Simulation summary

alpha-Mn2SiO4; r2SCAN0; calculated band gap 5.05 eV
sulvanite Cu3VS4; optB86b-vdW (remark: without LO-TO splitting); highest zone-center phonon frequency 436 cm⁻¹
orthorhombic TiOBr (Pmmn); HSE06+D3; volume 18.1 Å³ per atom [measured: volume 18.77 Å³/atom (diffraction)]
alpha-SrSiO3 (C2/c); MACE-MPA-0 (a learned potential that was trained on PBE), at its own relaxed structure and not DFT's; volume 15.5 Å³ per atom [measured: volume 14.92 Å³/atom (293 K, diffraction)]
δ-Y2S3 (P21/m); DFT (r2SCAN); formation energy -2.41 eV per atom [measured: formation enthalpy -1180 kJ/mol (298 K)]
hexagonal ordered Mg0.75Cd0.25 (P63/mmc); r2SCAN+D4; lattice constant a 6.277 Å; lattice constant c 4.967 Å [measured: a = 6.27 Å (Ni3Sn type)]
chalcopyrite AgInS2 (I-42d); DFT (r2SCAN); cohesive energy 3.37 eV per atom
Magnéli phase V4O7; PBE0 (remark: in its own antiferromagnetic order); net magnetic moment 0.00 μB per atom
hexagonal Ti3GeC2 (P63/mmc); r2SCAN0; net magnetic moment 0.08 μB per atom
Ru2MnGe (Fm-3m); revPBE (remark: in its own antiferromagnetic order); net magnetic moment 0.00 μB per atom
monoclinic CeMoO4Cl (Pc); DFT (PBEsol); formation energy -2.50 eV per atom
trirutile MgTa2O6; revPBE; lattice constant a 4.804 Å; lattice constant c 9.293 Å [measured: a = 4.713, c = 9.187 Å (trirutile)]